Simulation summary

Mo2SSe3 in C2/m; PBE+D3(BJ); energy of formation: -0.8 eV/atom
hafnium titanate (HfTiO4) in I4_1/a; MS2 (remark: doubtful: it includes the strain energy of another functional's geometry); energy of formation: -3.4 eV/atom; vs expt.: HfTiO4 (orthorhombic alpha-PbO2 type, disordered, Pbcn): formation enthalpy = -2034 kJ/mol (powder, 298 K, oxide-melt solution calorimetry with tabulated oxide enthalpies)
GeSi2N4 in Pm; MACE-MPA-0+D3(BJ) (machine-learned potential); energy of formation: -0.9 eV/atom
CsCl-type CoFe; DFT-PBE; energy of formation: -0.1 eV/atom
scandium indium nitride (ScInN2) in P4/mmm; PET-OMat-S (machine-learned potential); energy of formation: -0.8 eV/atom
TiBr2Cl2 in C2; r2SCAN+D3(BJ); energy of formation: -1.7 eV/atom
Al5P3As2 in Imm2; DFT-PBE; energy of formation: -0.6 eV/atom
Al3PSbAs in Cm; SCAN (remark: doubtful: it includes the strain energy of another functional's geometry); energy of formation: -0.5 eV/atom
intermetallic Li8Na4HgPb3 in Pm-3m; AM05 (remark: doubtful: it includes the strain energy of another functional's geometry); energy of formation: -0.2 eV/atom
Sn2Pb3SeSTe3 in C2; DFT-PBEsol; energy of formation: -0.4 eV/atom
intermetallic Ti2CuAl in Pmmm; DFT-PBEsol (remark: doubtful: it includes the strain energy of another functional's geometry); energy of formation: -0.2 eV/atom
Al2HfMoO8 in Cm; WC (remark: doubtful: it includes the strain energy of another functional's geometry); energy of formation: -2.7 eV/atom